Calculated properties

When antifluorite K$_2$Te is calculated with GW (G0W0@LDA), the calculated minimum direct band gap is 3.596 eV. Experiment gives unstrained Ba2YTaO6 (Fm-3m) a band gap of 4.6 eV (powder, diffuse reflectance). When Ba$_2$YTaO$_6$ (P4/mmm) (+2% uniaxial strain along [110]) is calculated with LDA, the calculated minimum direct band gap is 2.352 eV. Measurements on unstrained SrTiO3 (perovskite, Pm-3m) find a smallest direct gap of 3.75 eV (ellipsometry). When cubic perovskite SrTiO$_3$ (+1% uniaxial strain along [001]) is calculated with GW (G0W0@PBE), the calculated minimum direct band gap is 3.555 eV. When ordered Na$_{0.5}$Li$_{0.5}$NbO$_3$ (R3) (-2.4% biaxial strain in the (0001) plane) is calculated with HSE06@PBE, the calculated minimum direct band gap is 5.204 eV. When ZrSnSe$_4$ (P3m1) (at 1.5 GPa) is calculated with LDA (remark: doubtful: the gap is so narrow that the bands may be crossed or inverted), the calculated minimum direct band gap is 0.860 eV. We ran PBEsol on ordered PbHf$_{0.5}$Zr$_{0.5}$O$_3$ (I4mm) and found that its calculated minimum direct band gap is 2.547 eV. When KNbO$_3$ (Amm2) is calculated with GW (G0W0@PBE), the calculated minimum direct band gap is 4.067 eV. We ran GW (G0W0@PBE) on cubic perovskite CsSnBr$_3$ (+2.4% biaxial strain in the (111) plane, other dimensions held) and found that its calculated minimum direct band gap is 1.049 eV. We ran GW (G0W0@LDA) on Cd3S2Se (P3m1) and found that its calculated minimum direct band gap is 1.183 eV. When MgCdSSe (P3m1) (+1.2% biaxial strain in the (10-10) plane) is calculated with HSE06@PBE, the calculated minimum direct band gap is 2.065 eV. We ran LDA on ordered YIn$_{0.5}$Ga$_{0.5}$O$_3$ (P$\bar{6}$m2) (at 1.5 GPa) and found that its calculated minimum direct band gap is 2.731 eV. When In$_4$AlGaPAs$_5$ (Cm) is calculated with PBEsol+D3(BJ), the calculated minimum direct band gap is 0.342 eV.